AM05 run on AlGaSnBi2 [P42/mmc] finished: energy of formation = 0.13 eV/atom
rev-vdW-DF2 run on TaSiAs [P3112] finished: energy of formation = -0.22 eV/atom
vdW-DF2 run on Lu3S4 [C2/m] (remark: doubtful: it includes the strain energy of another functional's geometry) finished: energy of formation = -2.20 eV/atom
r2SCAN+rVV10 run on Ti3Ir2Cu [P-3m1] (remark: doubtful: it includes the strain energy of another functional's geometry) finished: energy of formation = -0.72 eV/atom
rVV10 run on NbHfSTe3 [P3m1] finished: energy of formation = -0.69 eV/atom
PBEsol+D3(BJ) run on HAlSeO5 [C2/c] (remark: doubtful: it includes the strain energy of another functional's geometry) finished: energy of formation = -1.38 eV/atom
DFT-LDA run on triniobium aluminide (Nb3Al) [P4/mmm] (remark: doubtful: it includes the strain energy of another functional's geometry) finished: energy of formation = -0.14 eV/atom; vs lab value: Nb3Al (Pm-3n): formation enthalpy -0.2 eV/atom (powder, 298 K, Knudsen effusion vapour pressure)
DFT (r2SCAN) run on Pd7V3 [C2/m], spins ferromagnetic finished: energy of formation = -0.26 eV/atom